DFT results

LuTaN2O (P4mm), at 10 GPa by DFT-r2SCAN → effective mass of electrons 0.24 m_0
Mn3S2Te (P6_3mc) by DFT-HSE06 → largest on-site spin moment 4.568 μ_B
BiN2U2 (I4/mmm), +0.8% biaxial strain in the (001) plane by WC → calculated band gap 0.00 eV
Cl4Cu2Mg (Fmm2) by PBEsol0 → calculated band gap 4.08 eV
β-cristobalite silicon(IV) oxide (I-42d), +2.4% biaxial strain in the (100) plane, other dimensions held by GLLB-SC → calculated band gap 10.06 eV [measured: unstrained SiO2 (quartz, P3121): band gap 9.0 eV (approximate)]
UPS (P4/nmm) by DFT-PBEsol → enthalpy of formation -1.20 eV per atom
PdHgF6 (R-3) by AM05 (remark: doubtful: it includes the strain energy of another functional's geometry) → enthalpy of formation -1.25 eV per atom
B13N2 (R-3m) by DFT-PBEsol → enthalpy of formation -0.24 eV per atom
A15 Nb3Pt (Pm-3n) by DFT-PBEsol → volume per atom 16.9 Å3/atom [measured: volume 17.16 Å³/atom (diffraction)]
CoCuNi2Rh4 (P4mm) by DFT-r2SCAN (remark: doubtful; without LO-TO splitting) → ω_max(Γ) 247 1/cm
Cu2GaMnSe4 (I-42m) by PBEsol+DMFT → largest long-lived d-shell local moment in the paramagnetic state 4.238 μ_B, highest instantaneous on-site magnetic moment of the d electrons 4.314 μ_B
AgCo8 (I4/mmm) by EAM (force field) → wavenumber of the lowest-lying optical phonon at the Brillouin zone centre (negative if imaginary) 131.1 1/cm
L10 FePt (P4/mmm), at 2 GPa by DFT-PBEsol → ΔV/V -0.832 %
CrV3P4 (Pm), +2% biaxial strain in the (001) plane by DFT-PBEsol → volume per atom 13.0 Å3/atom
NPbScTi (P-3m1) by SCAN+rVV10 → calculated band gap 0.00 eV
ordered In0.4Al0.6P0.2As0.8 (Imm2), +2% biaxial strain in the (001) plane by evGW@r²SCAN → calculated E_g^dir 1.886 eV